According to LDA, SeS in P2 has an electron band mass of 0.17 m0.
At the PW91 level, c-trihafnium tetranitride shows a calculated maximum bandgap in the neighbourhood of the Fermi energy of 0.975 eV and a calculated E_LUMO − E_HOMO of 0.975 eV. When it is measured, the band gap is 1.8 eV (cubic (c-Hf3N4)).
At the PBEsol level, GaVC2 in R3m (remark: doubtful) shows an electron band mass of 0.63 m0.
According to rVV10, ZrSnS2Se2 in P2/m has a density of states N(E) averaged over approximately EF ± 0.2 eV of 0.204 states/eV per atom.
At the PBEsol level, InAl3As3Sb in Cm shows an atomic volume of 26 Å³/atom.
At the LDA level, tantalum incorporated on the tungsten sublattice (next to 5 S and 1 Te) in W4S5Te3 in Cm (1 out of 8) (remark: doubtful: it includes the strain energy of another functional's geometry) shows a substitution energy of -0.9 eV.
According to PBEsol, neutral titanium on the iron site (site 2 of 2) in PbFe2TiO6 in R3 (periodic cell with 40 atoms) has an average displacement of first-nearest-neighbor atoms away from the defect site of -0.060 angstrom and a displacement d_max of the most displaced host atom of 0.103 angstrom.
According to HSE06, a GeSi3(11-20) slab in P3m1 (5.8 Å film with H-terminated surfaces) has a CBM depth below vacuum of 2.7 eV.
At the HSE06 level, a neutral oxygen vacancy in a sheet of magnesium titanium trioxide (MgTiO3) (periodic cell with 30 atoms) (remark: doubtful) shows an ionisation energy of 3.1 eV.
According to LDA, a neutral molybdenum vacancy (site 1 of 4) in Mo4S3Se3Te2 in Pm (24 atoms per supercell, pure elements as reference) (remark: doubtful: it includes the strain energy of another functional's geometry) has an energy of formation of 5.5 eV.
At the PBE level, a neutral hydrogen vacancy in LiF2H in R-3m (-2% biaxial strain in the (0001) plane of the ordered structure, 32-atom supercell, referenced to the pure elements) shows an energy of formation of 3.9 eV.
At the rSCAN level, a neutral lanthanum vacancy in LaPd5 in P6/mmm (periodic cell with 36 atoms) shows a density of states N(E) averaged over approximately EF ± 0.4 eV of 0.798 states/eV per atom.
At the LDA level, a face-centered cubic nickel(111) slab (t_film = 9.9 Å) shows an average nearest-neighbor distance ⟨dNN⟩ of 2.406 angstrom, a separation of the film's two opposite outermost atomic planes of 7.862 angstrom and a shortest nearest-neighbor distance of 2.402 angstrom.
At the PET-OMat-S (machine-learned potential) level, germanium incorporated on the silicon sublattice (next to 2 Co, 2 Ni and 6 Si) in CoNiSi4 in P4/nmm (1 out of 32) shows a substitution energy of 0.6 eV.
According to LDA, a (111) thin film of cobalt metal (Co) (about 10 Å thick, with copper in place of the outermost cobalt) has a density of states N(E) averaged over approximately EF ± 0.2 eV of 0.863 states/eV per atom, a DOS spin polarization near EF of -59.45 % and a maximum site-projected spin moment of 1.659 μ_B.
According to revPBE, tetragonal strontium zirconium trioxide has an atomic volume of 14 Å³/atom. Experimentally, SrZrO3 (Pnma) has a volume of 13.79 Å³/atom (diffraction).
At the PBEsol level, MgSn2Br6 in P-31m shows an a of 7.115 angstrom, a c lattice constant of 6.295 angstrom, a density of 4.459 g/cc, an average nearest-neighbor distance ⟨dNN⟩ of 2.754 angstrom and an average nearest-neighbor distance around Sn (CN = 6) of 2.960 angstrom.
According to revTPSS, La2Pt4Ga3Al3 in P6/mmm (remark: doubtful: it includes the strain energy of another functional's geometry) has a formation energy of -0.9 eV per atom.
At the PET-OMat-S (machine-learned potential) level, Cu5Zn2 in R-3m shows a c44 of 36.73 GPa.
According to PBE, ReNi2In in Fm-3m has an atomic volume of 14 Å³/atom.
At the PW91 level, the (001) face of tungsten digermanide (WGe2) in I4/mmm (t_film = 16.4 Å) shows a vacuum work function of 4.5 eV.
According to LDA, a W2MoSi6(001) slab in C222 (t_film = 6.6 Å) (remark: doubtful: it includes the strain energy of another functional's geometry) has an E_surf of 2.4 J m⁻².
According to r2SCAN, niobium monophosphide (NbP) in I4_1md has an atomic volume of 16 Å³/atom.
At the PBEsol level, rutile germanium(IV) oxide shows a calculated band gap Eg of 1.4 eV. Experimentally, it has a band gap of 4.68 eV (rutile).